Calculated properties

Ni10 Si3 Zn3 in Amm2, ε<sub>biax</sub> = +0.75% in the (010) plane by PBEsol -> density of states within about 0.4 eV of the Fermi level 0.518 states/eV per atom, energy relative to the unstrained cell 0.502 meV/atom, mean in-plane stress, positive in tension 1.007 GPa
magnesium titanate (MgTiO<sub>3</sub>) in P4mm, P = 10 GPa by MACE-MPA-0 (machine-learned potential) -> volume 11.6 Å³/atom [measured: MgTiO3 (R-3) at ambient pressure: volume = 10.25 Å³/atom (diffraction)]
Sb2 Se2 Te1 in R-3m, ε<sub>biax</sub> = +1% in the (0001) plane by r2SCAN+rVV10 -> volume 29.2 Å³/atom [measured: unstrained Sb2 Se2 Te1 (R3m): volume = 28.79 Å³/atom (diffraction)]
indium monosulfide (InS) in I4/mcm, +0.75% [110] uniaxial strain by PET-OMat-S (machine-learned potential) -> energy relative to the unstrained cell 0.117 meV/atom, uniaxial stress, positive in tension 0.190 GPa
In2AsSb in P-4m2 by PBE -> formation energy -0.17 eV/atom
Co4 Na3 Si4 in I-43m by PBE -> volume 15.9 Å³/atom
Al1 N6 Sc3 Y2 in Cm by AM05 -> computed band gap 0.22 eV
B20 CoSi in P213, -1% uniaxial strain along [001] by MACE-MPA-0 (machine-learned potential) -> lowest optical phonon at the zone centre (negative if imaginary) 178.1 cm⁻¹
forsterite (Mg2SiO4) in Pnma, -1.5% uniaxial strain along [100] by PBEsol -> lattice constant a 10.04 Å, lattice constant b 6.005 Å, lattice constant c 4.774 Å, density 3.247 g/cm³, mean distance to the nearest neighbour 1.760 Å, shortest distance from Mg to its first shell of neighbours 2.024 Å [measured: Mg2SiO4 (Pnma): a = 10.194 Å (single crystal, 296 K, back-reflection Weissenberg X-ray, on the paper's own axes); unstrained Mg2SiO4 (Pnma): density = 3.2 g/cm³ (theoretical density)]
PbFe2SnO6 in Fm-3m by PET-OMat-S (machine-learned potential) -> bulk modulus 138 GPa
B2 MgLu in Pm-3m by r2SCAN -> density of states within about 0.2 eV of the Fermi level 0.942 states/eV per atom, mean Fermi velocity 4.613 10⁵ m/s
C2 Ge2 Si3 Sn1 in Cmm2 by PET-MAD-S 1.6 (machine-learned potential) (remark: doubtful: it relaxed to a cell whose proportions differ from the given one's by over 8%) -> shear modulus (Hill average) 57.99 GPa, Young's modulus (Hill average) 148.6 GPa, Poisson's ratio (Hill average) 0.281, longitudinal speed of sound in a polycrystal 6.346 km/s, transverse speed of sound in a polycrystal 3.503 km/s, elastic Debye temperature 457.9 K
lutetium tantalate (LuTaO<sub>4</sub>) in P-4m2, P = 20 GPa by PBE -> lattice constant a 3.493 Å, lattice constant c 5.153 Å, density 11.09 g/cm³, mean distance to the nearest neighbour 2.072 Å, shortest distance from Lu to its first shell of neighbours 2.131 Å, longest distance from Lu to its first shell of neighbours 2.131 Å [measured: LuTaO4 (phase not stated) at ambient pressure: density = 9.75 g/cm³]
TiO2 in Pnma, -1% biaxial strain in the (010) plane by PBE -> lattice constant a 5.921 Å, lattice constant b 3.788 Å, lattice constant c 8.974 Å, density 2.635 g/cm³, mean distance to the nearest neighbour 1.846 Å, shortest distance from Ti to its first shell of neighbours 1.790 Å [measured: unstrained TiO2 (tetragonal): density = 4.23 g/cm³ (298 K)]
Al1 Ga1 In2 O6 in R3 by PBE -> electron effective mass 0.21 m_e
Bi1 O6 Pb2 Ta1 in Amm2 by r2SCAN+rVV10 -> computed band gap 1.78 eV